DFT results

[vdW-DF2] Al1 Cu1 Ru1 (space group No. 216), biaxially strained by +3% in the (111) plane: atomic volume = 16.8 Å³/atom
[PBE] Li1 O6 Rb1 Ta2 (space group No. 155): atomic volume = 12.7 Å³/atom
[SevenNet-l3i5+D3(BJ) (machine-learned potential)] ordered Sc0.75In0.25N (space group No. 11), [100] axis strained uniaxially by +0.75%: atomic volume = 11.7 Å³/atom
[PBEsol] Cu1 In2 Ni3 (space group No. 187), at 12 GPa: atomic volume = 12.8 Å³/atom
[PBEsol] B2 MgLi (space group No. 221): atomic volume = 19.9 Å³/atom
[PBE+D3(BJ)] NbMoS3Se (space group P3m1), at 3 GPa: atomic volume = 17.6 Å³/atom
[PBEsol] Mn3 N1 Zn1 (space group No. 221): atomic volume = 10.4 Å³/atom [measured: volume = 11.88 Å³/atom (diffraction)]
[r2SCAN] TiV3O8 (space group Cm), -2.4% biaxial strain in the (001) plane: atomic volume = 11.2 Å³/atom
[PET-MAD-S 1.6 (machine-learned potential)] Ge1 Pd2 Pt2 Si3 (space group No. 6), biaxially strained by -1.6% in the (001) plane: atomic volume = 15.0 Å³/atom
[PBE] Ge1 Ir1 Pd5 Si2 (space group No. 38): atomic volume = 14.9 Å³/atom
[PET-OMat-S (machine-learned potential)] Pb3Zn2S3Se2 (space group R3m): atomic volume = 26.7 Å³/atom
[PW91] bcc Ag: atomic volume = 17.9 Å³/atom [measured: Ag (Fm-3m): volume = 17.05 Å³/atom (293 K, diffraction)]
[vdW-DF] HfWO5 (space group I4mm): atomic volume = 19.9 Å³/atom
[PET-OMAD-S (machine-learned potential)] Ga1 In1 P1 Sb1 (space group No. 25), biaxially strained by +1% in the (001) plane: atomic volume = 27.0 Å³/atom
[PBEsol] N5 Ta3 (space group No. 44), biaxially strained by -3% in the (001) plane: atomic volume = 10.9 Å³/atom [measured: unstrained N5 Ta3 (Cmcm): volume = 12.82 Å³/atom (diffraction)]
[LDA] N8 Si5 Zr1 (space group No. 82): atomic volume = 10.3 Å³/atom
[PBEsol] TiMoCo2Si2 (space group Pmc21), at 8 GPa: atomic volume = 12.0 Å³/atom
[PET-OMat-S (machine-learned potential)] Ba2 Hf1 O6 Zr1 (space group No. 225), biaxially strained by -1% in the (001) plane: atomic volume = 14.8 Å³/atom
[PET-OMat-S (machine-learned potential)] Co1 Mn3 Si4 (space group No. 146), [0001] axis strained uniaxially by -2%: atomic volume = 11.2 Å³/atom
[SevenNet-l3i5 (machine-learned potential)] Al2 O9 Sc3 Ti1 (space group No. 123): atomic volume = 10.4 Å³/atom
[PBEsol] Ge2 N2 O1 (space group No. 36), biaxially strained by +0.8% in the (001) plane: atomic volume = 14.0 Å³/atom [measured: unstrained Ge2 N2 O1 (Cmc21): volume = 13.68 Å³/atom (diffraction)]
[GFN1-xTB (tight binding)] Hf1 N8 Si5 (space group No. 6), biaxially strained by +1.2% in the (001) plane: atomic volume = 12.2 Å³/atom
[r2SCAN+D3(BJ)] Mo1 O3 (space group No. 40): atomic volume = 15.2 Å³/atom [measured: Mo1 O3 (Pnma): volume = 12.68 Å³/atom (diffraction)]
[PBE+SOC] zinc-blende InSb (space group F-43m): atomic volume = 36.6 Å³/atom [measured: volume = 34.12 Å³/atom (diffraction)]